When tetragonal MgSn5O6 (space group P4mm, tetragonal) (at 1.5 GPa) is calculated with rev-vdW-DF2, the mean atomic volume is 16.9 Å³/atom. When tetragonal Li8In (space group I4/mmm, tetragonal) is calculated with DFT-PBEsol, the mean atomic volume is 19.0 Å³/atom. We ran PET-MAD-S 1.6 (machine-learned potential) on tetragonal Ga3Al2As5 (space group I-4m2, tetragonal) (biaxial ε∥ = +2%, (001) plane) and found that its mean atomic volume is 23.3 Å³/atom. We ran DFT (r2SCAN) on MgGeAs2 (space group I-42d) (at 2 GPa) and found that its mean atomic volume is 23.9 Å³/atom. We ran DFT (r2SCAN) on HgZn4S2Te3 (space group R3m) (+1% biaxial strain in the (0001) plane) and found that its mean atomic volume is 26.4 Å³/atom. When bcc sulfur(VI) fluoride (at 8 GPa) is calculated with rev-vdW-DF2, the mean atomic volume is 11.0 Å³/atom. In the lab, SF6 (C2/m) at ambient pressure shows a volume of 12.64 Å³/atom (diffraction). We ran DFT (r2SCAN) on rhombohedral Zn4S2SeTe (space group R3m, rhombohedral) and found that its mean atomic volume is 18.6 Å³/atom. When orthorhombic Hg7Cu (space group Fmmm, orthorhombic) is calculated with HSE12s, the mean atomic volume is 23.1 Å³/atom. When orthorhombic Ba3Zn2Ge2 (space group Immm, orthorhombic) is calculated with hybrid DFT (HSE06), the mean atomic volume is 31.5 Å³/atom. We ran DFT-PBEsol on monoclinic Mg2Ni2Ga3 (space group C2/m, monoclinic) and found that its mean atomic volume is 15.1 Å³/atom. We ran DFT (r2SCAN) on tetragonal TaNbMo8 (space group P4/m, tetragonal) (biaxial ε∥ = -1%, (100) plane) and found that its mean atomic volume is 15.9 Å³/atom. When cubic LiGaC4N4 (space group P-43m, cubic) is calculated with PET-OMAD-S+D3(BJ) (machine-learned potential), the mean atomic volume is 20.3 Å³/atom. When trigonal Ba5V5O14 (space group P-3m1, trigonal) (biaxial ε∥ = +1%, (0001) plane) is calculated with DFT-PBEsol (remark: doubtful), the mean atomic volume is 14.3 Å³/atom. When monoclinic SrAuO2 (space group C2/m, monoclinic) (ε_[010] = -0.5%, uniaxial) is calculated with MS-B86bl, the mean atomic volume is 16.4 Å³/atom. When Ti2IrPtNi2Zn2 (space group P-4m2) is calculated with hybrid DFT (HSE06), the mean atomic volume is 13.6 Å³/atom. When trigonal Mg3HgZn4S8 (space group P3m1, trigonal) is calculated with DFT (r2SCAN), the mean atomic volume is 21.5 Å³/atom. We ran PET-OMat-S (machine-learned potential) on Nb4AlGeC2 (space group P-6m2) and found that its mean atomic volume is 14.7 Å³/atom. When orthorhombic TiHf2TaSi4 (space group Pmmm, orthorhombic) (ε_[100] = +1.5%, uniaxial) is calculated with DFT-PBEsol, the mean atomic volume is 15.9 Å³/atom. We ran MACE-MPA-0 (machine-learned potential) on tetragonal MnAl2 (space group P4/mmm, tetragonal) and found that its mean atomic volume is 16.3 Å³/atom. We ran DFT-PBEsol on cubic Pt7In (space group Fm-3m, cubic) and found that its mean atomic volume is 15.5 Å³/atom. We ran DFT (r2SCAN) on tetragonal MgAu8 (space group I4/mmm, tetragonal) and found that its mean atomic volume is 17.4 Å³/atom. When rhombohedral Ca2SrUO6 (space group R-3, rhombohedral) is calculated with DFT (r2SCAN), the mean atomic volume is 15.8 Å³/atom. We ran DFT (r2SCAN) on CuHf (space group Pm-3m) and found that its mean atomic volume is 16.6 Å³/atom. We ran DFT-PBEsol on monoclinic Hf4Si5Ge3 (space group Cm, monoclinic) and found that its mean atomic volume is 16.4 Å³/atom.